Calculated properties

compound, symmetry, case, theory, remark, result, measured
AgCuAsO4, "I-4, tetragonal", sheared by +1.5% between the [100] and [001] axes, HISS, doubtful: it relaxed to a cell whose proportions differ from the given one's by over 8%, calculated band-gap energy 3.87 eV, -
Cs2NiF5, P4/mmm, -, HSE06 hybrid DFT, -, volume 21.5 Å3/atom, -
trigonal BaSi2, P-3m1, -, PET-OMat-S (machine-learned potential), without LO-TO splitting, ω_max(Γ) 388 1/cm, "BaSi2 (orthorhombic, Pnma): highest zone-centre phonon 486 cm⁻¹ (film, Raman microscopy)"
IrRuCu2Al4, "P3m1, trigonal", -, PET-OMat-S (machine-learned potential), -, shear modulus (VRH average) 42.89 GPa; E_VRH 117.0 GPa; elastic stiffness constant C11 215.1 GPa; elastic stiffness constant C12 116.0 GPa; elastic stiffness constant C13 99.54 GPa; elastic stiffness constant C33 229.7 GPa, -
B2NP, "P-4m2, tetragonal", -, r2SCAN-L, -, volume 8.6 Å3/atom, -
L12 AuNi3, -, using the AuCu3 cell parameters, r2SCAN meta-GGA, -, magnetic moment 0.55 Bohr magnetons per atom, "unstrained Ni0.75Au0.25 (alloy, Fm-3m): saturation moment per atom 0.32 μB (quenched solid solution, from saturation magnetisation extrapolated to 0 K)"
BaCa4Cd, "P4/mmm, tetragonal", -3% biaxial strain parallel to (001), r2SCAN meta-GGA, -, strain component in the direction normal to (001) 4.638 %, -
In2ZrBr6, "P-3m1, trigonal", -, rVV10, without LO-TO splitting, ω_max(Γ) 214 1/cm, -
cubic ZnSe, -, -, sX-LDA, -, calculated Eg^dir 2.305 eV, band gap 2.8 eV (cubic)
La2AuSi, "Amm2, orthorhombic", -, PBEsol+D3(BJ), -, formation energy -0.72 eV atom⁻¹, -
HfZrPtS6, P3m1, +1.5% biaxial strain in the (0001) plane, rVV10, -, softest optical mode frequency at q = 0 (negative if unstable) 23.28 1/cm, -
ZnAl2SnO6, "P-3m1, trigonal", -, SevenNet-0+D3(BJ) (machine-learned potential), -, incompressibility 80 GPa, -
HfZrRuZn, I4/mmm, -, HSE06 hybrid DFT, -, formation energy -0.56 eV atom⁻¹, -
Ga2BiSbS4, "P2, monoclinic", -, r2SCAN meta-GGA, doubtful: the cell and its end members may not have kept one structure, alloy formation enthalpy from the P2/c parent compounds GaBiS2 and GaSbS2 -1.836 meV/atom, -
Sr2Au2ZnSi5, "Amm2, orthorhombic", +1% axial strain in the [100] direction, WC, -, calculated band-gap energy 0.00 eV, -
MoPd6Al, "P4/mmm, tetragonal", -, r2SCAN meta-GGA, -, volume 14.7 Å3/atom, -
BaNiBr6, R-3m, -, rSCAN, doubtful: it includes the strain energy of another functional's geometry, formation energy -1.19 eV atom⁻¹, -
RuCo2NiSi8, P4/mmm, +1% biaxial strain in the (001) plane, DFT-LDA, doubtful, density of states within about 0.4 eV of the Fermi energy 0.372 states/eV per atom, -
Al2S3, "Imm2, orthorhombic", -, HSE06+BSE, -, Eb^exc of the direct-exciton ground state 0.375 eV; refractive index at 589 nm including excitonic effects 2.336, -
LiZrIrGe, "F-43m, cubic", -, DFT (PBEsol), -, formation energy -0.78 eV atom⁻¹, -
LiPbF3, "R3m, rhombohedral", -, r2SCAN meta-GGA, -, calculated Eg^dir 4.757 eV, -
Ti4C2GeSn, "P-6m2, hexagonal", -, r2SCAN meta-GGA, -, calculated band-gap energy 0.00 eV, -
In2AlPAs2, "Cm, monoclinic", -, PET-OMAD-S (machine-learned potential), without LO-TO splitting, ω_max(Γ) 405 1/cm, -
Sc2ZrGa, "P4/mmm, tetragonal", -, DFT (PBEsol), -, density of states within about 0.2 eV of the Fermi energy 0.956 states/eV per atom; avg. Fermi velocity vF 2.815 10⁵ m/s; shear modulus (VRH average) 46.44 GPa; E_VRH 116.7 GPa; elastic stiffness constant C11 128.4 GPa; elastic stiffness constant C12 45.67 GPa, -